First-principles data

Formula & Symmetry & System & Method & Result & measured \\
\hline
LiBeP & P4/nmm & +0.75% uniaxial strain along [001] & GGA-PBEsol & lattice parameter a 3.578 Å; lattice parameter c 5.997 Å; ρ$_{calc}$ 2.030 g/cc; average nearest-neighbour interatomic distance 2.337 Å; shortest center-to-vertex distance in the P coordination polyhedron 2.218 Å; longest P–neighbour distance in the first coordination sphere 2.218 Å & unstrained LiBeP (anti-PbFCl type, P4/nmm): density 1.98 g/cm³; unstrained LiBeP (P4/nmm): a = 3.617, c = 6.032 Å (diffraction) \\
ZnTi$_{3}$N & P6$_{3}$/mmc & - & r²SCAN & lattice parameter a 5.682 Å; lattice parameter c 4.878 Å; ρ$_{calc}$ 5.429 g/cc; average nearest-neighbour interatomic distance 2.209 Å & - \\
Pd$_{2}$B & Pnnm & +1% uniaxial deformation along [001] & r²SCAN & lattice parameter a 4.698 Å; unit-cell parameter b 5.115 Å; lattice parameter c 3.178 Å; ρ$_{calc}$ 9.726 g/cc; average nearest-neighbour interatomic distance 2.116 Å; shortest center-to-vertex distance in the Pd coordination polyhedron 2.116 Å & Pd2B (Pnnm): a = 4.692, b = 5.127, c = 3.11 Å (diffraction, on the paper's own axes); unstrained Pd2B (anti-CaCl2 type, Pnnm): density 9.93 g/cm³ (calculated from lattice constants, X-ray) \\
Zn$_{2}$SiGePAs$_{3}$ & P1 & - & r²SCAN & lattice parameter a 5.572 Å; unit-cell parameter b 5.591 Å; lattice parameter c 6.730 Å; ρ$_{calc}$ 4.748 g/cc; average nearest-neighbour interatomic distance 2.339 Å & - \\